compound & space group & method & result & measured \\
\hline
ZnNaP & P4/nmm & r2SCAN+rVV10 & calculated smallest direct band-gap energy Eg,dir 1.22 eV & - \\
GaHg2AgTe4 & Pmn2_1 & HSE06+D3 & calculated smallest direct band-gap energy Eg,dir 0.79 eV; crystallographic density Dx 7.24 g/cm3; E_hull (compound itself excluded from the hull) 6 meV/atom & - \\
CsAsF6 & R-3 & HSE06 & calculated smallest direct band-gap energy Eg,dir 8.39 eV & - \\
Ruddlesden-Popper Ti2Ca3O7 & - & HSE06 & calculated smallest direct band-gap energy Eg,dir 4.10 eV & band gap = 3.94 eV (single crystal, 300 K, optical absorption) \\
Rb2Te3 & Pnma & HSE06 & calculated smallest direct band-gap energy Eg,dir 1.64 eV; calculated energy gap including spin-orbit interaction 1.37 eV & - \\
rutile-type ZrO2 & - & HSE06 & calculated smallest direct band-gap energy Eg,dir 5.23 eV & ZrO2 (monoclinic, P21/c): smallest direct gap = 5.3 eV (electron energy loss spectroscopy) \\
WVLiO6 & R3 & r2SCAN+rVV10 & calculated smallest direct band-gap energy Eg,dir 2.94 eV & - \\
RbLi2AcF6 & P4/mmm & HSE06 & calculated smallest direct band-gap energy Eg,dir 9.26 eV & - \\
TlNbO4 & P2/c & HSE06 & calculated smallest direct band-gap energy Eg,dir 3.79 eV; crystallographic density Dx 7.87 g/cm3; E_hull (compound itself excluded from the hull) -24 meV/atom & - \\
Cs3RhClF5 & Cm & HSE06 & calculated smallest direct band-gap energy Eg,dir 4.27 eV & - \\
Pb2GaNbO6 & Cmc21 & HSE06 & calculated smallest direct band-gap energy Eg,dir 3.22 eV; calculated energy gap including spin-orbit interaction 3.19 eV & - \\
Cd2Hg2MgTe5 & I-4m2 & HSE06 & calculated smallest direct band-gap energy Eg,dir 0.99 eV & - \\
γ-SnF2 & P41212 & r2SCAN+rVV10 & calculated smallest direct band-gap energy Eg,dir 4.18 eV & - \\
mackinawite (FeS) & - & HSE06 & calculated smallest direct band-gap energy Eg,dir 1.97 eV & FeS (P-62c): band gap = 0.1 eV (p-type) \\
BaIO6N & Pmn2_1 & HSE06 & calculated smallest direct band-gap energy Eg,dir 4.81 eV & - \\
Cd4P5I & I-4 & HSE06 & calculated smallest direct band-gap energy Eg,dir 2.02 eV & - \\
SrIrH7 & Cmcm & HSE06 & calculated smallest direct band-gap energy Eg,dir 3.76 eV & - \\
AgLaO2 & R-3m & HSE06 & calculated smallest direct band-gap energy Eg,dir 4.27 eV & - \\
infinite-layer FeSrO2 & - & HSE06 & calculated smallest direct band-gap energy Eg,dir 2.05 eV & - \\
CuLuTeSe & P2_1/m & r2SCAN & calculated smallest direct band-gap energy Eg,dir 1.31 eV & - \\
YLa5F18 & C2 & HSE06 & calculated smallest direct band-gap energy Eg,dir 9.81 eV & - \\
AlAc3S6 & Cmc2_1 & HSE06 & calculated smallest direct band-gap energy Eg,dir 3.38 eV & - \\
NaOCN & R3m & HSE06 & calculated smallest direct band-gap energy Eg,dir 6.10 eV & - \\
Rb2TeI2Br4 & I4/m & HSE06 & calculated smallest direct band-gap energy Eg,dir 2.64 eV & - \\
LiBiC2O6 & Pmc2_1 & r2SCAN & calculated smallest direct band-gap energy Eg,dir 4.49 eV & - \\
NbK2O3F & I4mm & HSE06 & calculated smallest direct band-gap energy Eg,dir 3.99 eV & - \\
AgCs3Cl2 & P4/mmm & HSE06 & calculated smallest direct band-gap energy Eg,dir 1.87 eV & - \\
CaMn2P2 & P-3m1 & HSE06 & calculated smallest direct band-gap energy Eg,dir 2.09 eV & - \\
α-SnS & - & HSE06 & calculated smallest direct band-gap energy Eg,dir 1.32 eV & smallest direct gap = 1.3 eV (orthorhombic, approximate) \\
Pt3Rb2Te4 & Fmmm & HSE06 & calculated smallest direct band-gap energy Eg,dir 1.62 eV & - \\
AuKI3 & C2/m & HSE06 & calculated smallest direct band-gap energy Eg,dir 1.04 eV & - \\
GeH2·NH3·H2O & P2_1/c & HSE06 & calculated smallest direct band-gap energy Eg,dir 3.80 eV & - \\